Simulation summary

Crystal  Symmetry  System  Method  Remark  Calculated VBM–CBM gap [eV]  observed
Au2CdSiSe4  I-42m  on the lattice of Ag2CdSiSe4  PBE0  -  1.03  -
ordered In0.5Ga0.5N  R-3m  -  evGW0@r2SCAN  -  1.34  In0.5Ga0.5N (alloy, wurtzite, P63mc): band gap 1.75 eV (film, 295 K, optical absorption)
Mo2PtSe6  C2/m  -  r2SCAN+rVV10  -  0.00  -
ordered Ge0.5Si0.5O2  P-421m  biaxially strained by +1.6% in the (100) plane  HSE06@PBE  -  4.65  -
Mg2HgZnTe4  Cm  -  hybrid DFT (HSE06)  -  1.75  -
TiB  Pnma  biaxially strained by -1.2% in the (010) plane  hybrid DFT (HSE06)  -  0.00  unstrained TiB (Pnma): band gap 0 eV (a metal, no gap)
Mg4RuZn3  P4/mmm  -  PBEsol+DMFT  -  0.00  -
GaNbO4  P1  P1 ordering, 59% unlike pairs  hybrid DFT (HSE06)  -  3.79  -
Cu2CdHfSe4  Aem2  -  GW (G0W0@r2SCAN)  -  0.59  -
AgFe2SbTe4  Aem2  +1.2% biaxial strain in the (001) plane  DFT (PBEsol)  -  0.00  -
ZrNi6Zn  P-6m2  -  hybrid DFT (HSE06)  -  0.00  -
Nb3C4  Immm  -  hybrid DFT (HSE06)  -  0.00  -
Ti2CuAl2  I4mm  biaxially strained by +2% in the (001) plane  TPSS  -  0.00  -
NbMoO5  Pmma  -  hybrid DFT (HSE06)  -  0.00  -
Cs2PbTe2  Ibam  +2.4% biaxial strain in the (001) plane  GW (G0W0@r2SCAN)  -  2.58  -
3R-MoS2  -  -  rev-vdW-DF2  -  0.85  -
C4H5BrN2O  P-1  external pressure of 3 GPa  HSE12+SOC  -  5.01  -
Sc2CF2  P-3m1  -  rVV10  -  0.97  -
Pt3CuAl4  Pmmm  -  M06-SX  -  0.00  -
In2BPAs2  Imm2  -  DFT-LDA  -  0.00  -
Sb2Se2Te  R-3m  uniaxial strain ε = +1% along [11-20]  DD-RSH-CAM+SOC  -  0.51  -
C49 HfGe2  -  uniaxial strain ε = +1.5% along [100]  DFT (PBEsol)  -  0.00  unstrained HfGe2 (Cmcm): band gap 0 eV (a metal, no gap)
MnAu6Ag2  C2/m  +2.4% biaxial strain in the (100) plane  hybrid DFT (HSE06)  -  0.00  -
Ti2W2Co2NiPt  Cmmm  -0.5% biaxial strain in the (001) plane  hybrid DFT (HSE06)  -  0.00  -
ordered In0.6Ga0.4P0.8As0.2  I-4m2  external pressure of 3 GPa  DFT (PBEsol)  -  0.77  -
coesite (SiO2)  C2/c  -1.6% biaxial strain in the (010) plane  hybrid DFT (HSE06)  -  7.82  unstrained SiO2 (amorphous, fused silica): band gap 9.0 eV (298 K)
W2Co2NiRh  C2  biaxially strained by -0.8% in the (001) plane  optB88-vdW  -  0.00  -
HfZrSi2C4  P3m1  +3% biaxial strain in the (0001) plane  ωB97X  -  6.27  -
LuI3  P63/m  +1.8% shear deformation between [0001] and [11-20]  PBEsol+D3(BJ)  -  2.26  unstrained LuI3 (R-3): band gap 4.2 eV
Cs4Ca4AsPSb2  C2  -  B3LYP  -  2.66  -
Mn4Pt5  I4/mmm  -  HSE03  not the ground state  0.00  -
C5FeO5  C2/c  -  DFT-LDA  -  3.58  -